Computed values

At the PET-OMAD-S (machine-learned potential) level, ordered Zr₀.₂₅Ti₀.₇₅N (space group I4/mmm, tetragonal) shows a V/N of 10.0 Å^3/atom.

According to PET-MAD-S 1.6 (machine-learned potential), β-AlLi (external pressure of 8 GPa) has a V/N of 13.8 Å^3/atom.

According to RPBE, ordered Mg₀.₇₅Zn₀.₂₅O (space group C2/m, monoclinic) (46% unlike-species pairs, C2/m ordering) has a V/N of 10.2 Å^3/atom.

At the GGA-PBEsol level, α-cristobalite SiO₂ (under uniaxial strain of +1% in the [001] direction) shows a V/N of 15.1 Å^3/atom. In experiments on unstrained SiO2 (P41212), the volume is 14.35 Å³/atom (diffraction).

At the GFN1-xTB (tight binding) level, B₈N₇P (space group Pm, monoclinic) (under uniaxial strain of +1.6% in the [010] direction) shows a V/N of 6.7 Å^3/atom.

According to PBE+D3(BJ), VMoS₂Se₂ (space group P3m1, trigonal) (-1.5% (0001) biaxial strain) has a V/N of 17.7 Å^3/atom.

At the PET-MAD-S 1.6 (machine-learned potential) level, ordered Ge₀.₈Si₀.₂ (space group Imma, orthorhombic) shows a V/N of 22.3 Å^3/atom.

At the GGA-PBEsol level, bcc Ti shows a V/N of 16.4 Å^3/atom. Experimentally, Ti (Im-3m) has a volume of 17.68 Å³/atom (298 K, diffraction).

At the PET-OMat-S (machine-learned potential) level, AlAg₂Pt₂As (space group P4mm, tetragonal) (+0.5% (100) biaxial strain) shows a V/N of 17.8 Å^3/atom.

According to PET-OMat-S (machine-learned potential), Pb2HfSnO6 (space group Pmm2) (+2% biaxial strain in the (010) plane) has a V/N of 14.8 Å^3/atom.

According to PBE+D3(BJ), CaBrCl (space group P2/m, monoclinic) (+2.4% (001) biaxial strain) has a V/N of 29.8 Å^3/atom.

At the optB88-vdW level, CdZnSe2 (space group P-4m2) shows a V/N of 26.9 Å^3/atom.

According to GGA-PBEsol, ordered Mg₀.₅Zn₀.₅In₂O₄ (space group F-43m, cubic) has a V/N of 12.7 Å^3/atom.

According to SevenNet-l3i5+D3(BJ) (machine-learned potential), TaLaBa₂O₆ (space group C2/m, monoclinic) has a V/N of 16.3 Å^3/atom.

According to GGA-PBE, galena (PbS) has a V/N of 27.4 Å^3/atom. Measurements on PbS (Fm-3m) find a volume of 26.06 Å³/atom (250 K, diffraction).

At the GGA-PBE level, ordered Ge₀.₇₅Sn₀.₂₅ (space group R3m, rhombohedral) (under uniaxial strain of +3% in the [11-20] direction) shows a V/N of 27.4 Å^3/atom.

According to GGA-PBEsol, AgSc₂KSe₄ (space group P2/m, monoclinic) has a V/N of 23.1 Å^3/atom.

According to PET-OMat-S (machine-learned potential), RuTaCN (space group P3m1, trigonal) has a V/N of 10.8 Å^3/atom.

According to GGA-PBE, TaWCSi (space group R3m) (+2% biaxial strain in the (0001) plane) has a V/N of 13.9 Å^3/atom.

According to SevenNet-l3i5+D3(BJ) (machine-learned potential), ordered Na₀.₇₅Li₀.₂₅S (space group P-3m1, trigonal) (-1.2% (0001) biaxial strain) has a V/N of 19.1 Å^3/atom.

According to GGA-PBEsol, MnZnO2 (space group Cm) has a V/N of 12.1 Å^3/atom.

According to GGA-PBE, ordered Sn₀.₁Ge₀.₇Si₀.₂ (space group R3m, rhombohedral) (+2% (0001) biaxial strain) has a V/N of 25.0 Å^3/atom.

At the rev-vdW-DF2 level, PbGeCO (space group P3m1) shows a V/N of 16.3 Å^3/atom.

At the r2SCAN meta-GGA level, HfTiO4 (space group I-4m2) shows a V/N of 12.6 Å^3/atom.